{"compound": "KBr", "space_group": "Pm-3m", "method": "HSE", "calculated band gap [eV]": 5.17, "measured": "KBr (Fm-3m): optical gap 6.7 eV (lowest absorption peak)"}
{"compound": "HfTi2VO8", "space_group": "Cm", "system": "-3% biaxial strain in the (001) plane", "method": "GGA-PBE", "remark": "doubtful: the gap is so narrow that the bands may be crossed or inverted", "calculated band gap [eV]": 0.03}
{"compound": "Ti2NbN3", "space_group": "I4/mmm", "system": "+0.75% biaxial strain in the (001) plane", "method": "LAK", "calculated band gap [eV]": 0.00}
{"compound": "Hf3Mo2CrN6", "space_group": "P3m1", "system": "+2% uniaxial strain along [11-20]", "method": "GGA-PBEsol", "remark": "not the ground state", "calculated band gap [eV]": 0.00}
{"compound": "SnGeC14", "space_group": "P-4m2", "system": "+0.5% biaxial strain in the (001) plane", "method": "RPBE+D3", "calculated band gap [eV]": 1.76}
{"compound": "Ba3CaMg2B3O9F3", "space_group": "R3", "method": "HSE06@PBE", "calculated band gap [eV]": 5.63}
{"compound": "ScIn3O6", "space_group": "R3", "system": "+1.5% biaxial strain in the (0001) plane", "method": "GLLB-SC", "calculated band gap [eV]": 4.11}
{"compound": "Y3TiO6", "space_group": "P-62m", "system": "+2.25% biaxial strain in the (0001) plane", "method": "HSE", "calculated band gap [eV]": 0.00}
{"compound": "LaLuAl2O6", "space_group": "I-42m", "system": "at 12 GPa", "method": "HSE06@PBE", "calculated band gap [eV]": 5.66}
{"compound": "ZrS", "space_group": "P4/nmm", "method": "GFN1-xTB (tight binding)", "calculated band gap [eV]": 0.00, "measured": "ZrS (NaCl type, Fm-3m): band gap 0 eV (a metal, no gap)"}
{"compound": "Ru7Rh3", "space_group": "P-6m2", "method": "GGA-PBE", "calculated band gap [eV]": 0.00}
{"compound": "Mn2SeTe", "space_group": "P-6m2", "system": "+1.6% biaxial strain in the (0001) plane, other dimensions held", "method": "r²SCAN", "calculated band gap [eV]": 0.83, "measured": "Mn2SeTe (alloy, P63mc): band gap 2.7 eV (film, UV-visible optical transmission)"}
{"compound": "σ-Ni2P2O7", "method": "HSEsol", "remark": "not the ground state", "calculated band gap [eV]": 4.88}
{"compound": "SrHfCO", "space_group": "R3m", "system": "-0.8% biaxial strain in the (0001) plane", "method": "r2SCAN+rVV10", "calculated band gap [eV]": 1.12}
{"compound": "Hf3SnO8", "space_group": "P-4m2", "method": "PBE0", "calculated band gap [eV]": 4.61}
{"compound": "HfSiC2", "space_group": "P63mc", "method": "vdW-DF-cx", "calculated band gap [eV]": 1.02}
{"compound": "Zr2WSiO8", "space_group": "R3m", "method": "r²SCAN", "remark": "doubtful: a missing or small moment may come from starting with too little spin, or none", "calculated band gap [eV]": 0.00}
{"compound": "BiAsSTe2", "space_group": "R3m", "method": "r2SCAN+rVV10", "calculated band gap [eV]": 0.46}
{"compound": "SnPbSe2", "space_group": "P4/mmm", "method": "r2SCAN+rVV10", "calculated band gap [eV]": 0.00}
{"compound": "Cu2InAlO4", "space_group": "P-3m1", "system": "+3% biaxial strain in the (10-10) plane", "method": "GW (G0W0@PBEsol)", "calculated band gap [eV]": 1.46}
{"compound": "2H-SnS2", "space_group": "P-3m1", "system": "+3% shear strain between [11-20] and [1-100]", "method": "r2SCAN+D3(BJ)", "calculated band gap [eV]": 1.60, "measured": "SnS2 (P-3m1): band gap 2.28 eV (single crystal, p-type, halogen-free vapor transport, 5% excess sulfur)"}
{"compound": "Pb2SnSe3", "space_group": "P-3m1", "method": "LDA (VWN)", "calculated band gap [eV]": 0.00, "measured": "Pb2SnSe3 (alloy, Fm-3m): band gap 0.1 eV (film, doped, 2 K, infrared Landau-level magneto-spectroscopy)"}
{"compound": "2H delafossite AgCoO2", "method": "GGA-PBE", "calculated band gap [eV]": 0.32}
{"compound": "SnGe2N4", "space_group": "P21/m", "system": "-1.5% biaxial strain in the (100) plane, other dimensions held", "method": "WC", "calculated band gap [eV]": 1.40}